Computed values

ordered SrHf0.5Ti0.5O3 (space group Amm2, #38) | LDA | cell volume per atom 12.6 A^3/atom
rock-salt zirconium(III) nitride, +2% uniaxial strain along [111] | PET-OMat-S (machine-learned potential) | cell volume per atom 12.2 A^3/atom; vs experiment: unstrained ZrN (Fm-3m): volume 11.99 Å³/atom (diffraction)
LiFeSiO4 (space group Pnma) | PBE+U | cell volume per atom 10.2 A^3/atom
PbTiO3 (space group P4mm), +2.4% biaxial strain in the (100) plane | WC | cell volume per atom 12.7 A^3/atom; vs experiment: unstrained PbTiO3 (P4mm): volume 12.68 Å³/atom (298 K, diffraction)
CuZnTe2 (space group Pmc2_1, #26) | PBEsol | cell volume per atom 26.5 A^3/atom
Mg3P2 (space group P-3m1) | PBEsol | cell volume per atom 19.2 A^3/atom; vs experiment: Mg3P2 (Pn-3m): volume 20.75 Å³/atom (diffraction)
CdHg2Te3 (space group P3m1, #156) | Stillinger-Weber (force field) | cell volume per atom 33.8 A^3/atom
SnTiMoTe6 (space group Cm, #8), +0.5% biaxial strain in the (001) plane | rev-vdW-DF2 | cell volume per atom 27.6 A^3/atom
titanium(IV) oxide (anatase), -1.2% biaxial strain in the (001) plane | PBEsol | cell volume per atom 11.3 A^3/atom; vs experiment: unstrained TiO2 (I41/amd): volume 12.01 Å³/atom (diffraction)
8H-zinc monosulfide | PBEsol | cell volume per atom 19.2 A^3/atom; vs experiment: volume 19.71 Å³/atom (8-layer polytype, diffraction)
InGaAl4N6 (space group P3m1, #156) | MACE-MPA-0+D3(BJ) (machine-learned potential) | cell volume per atom 11.4 A^3/atom
PdTeSe (space group P3m1, #156), -2% biaxial strain in the (11-20) plane | rev-vdW-DF2 | cell volume per atom 22.3 A^3/atom
ordered Sn0.5Si0.5O2 (space group P2_1, #4), +0.5% biaxial strain in the (010) plane | PBEsol | cell volume per atom 14.8 A^3/atom
B2 CoFe, at 5 GPa | SevenNet-l3i5 (machine-learned potential) | cell volume per atom 10.3 A^3/atom; vs experiment: CoFe (Pm-3m) at ambient pressure: volume 11.66 Å³/atom (diffraction)
Mo2MnB2 (space group P4/mbm, #127) | MACE-MPA-0 (machine-learned potential) (remark: not the ground state) | cell volume per atom 10.5 A^3/atom
ordered TiSi0.5Ge0.5 (space group Pmmm, #47), at 10 GPa | optB88-vdW | cell volume per atom 14.5 A^3/atom
MgZnTe2 (space group R3m), at 0.5 GPa | PET-OMat-S (machine-learned potential) | cell volume per atom 31.6 A^3/atom
Ta2NbN3 (space group P-62m, #189) | PBEsol | cell volume per atom 11.2 A^3/atom
WReS2Se2 (space group P-6m2) | rev-vdW-DF2 | cell volume per atom 19.5 A^3/atom
MgZn3O4 (space group Cm) | PBE | cell volume per atom 12.3 A^3/atom
Ta4Co7Ge6 (space group Im-3m, #229) | PBEsol | cell volume per atom 13.2 A^3/atom
W2MoO9 (space group P-3m1), -1.6% uniaxial strain along [0001] | PBEsol | cell volume per atom 13.7 A^3/atom
Ba2CaTi3O9 (space group P-3m1, #164) | rigid-ion Morse (force field) | cell volume per atom 12.4 A^3/atom
Na2CoNiO4 (space group P-3m1, #164) | CHGNet 0.3.0 (machine-learned potential) | cell volume per atom 10.6 A^3/atom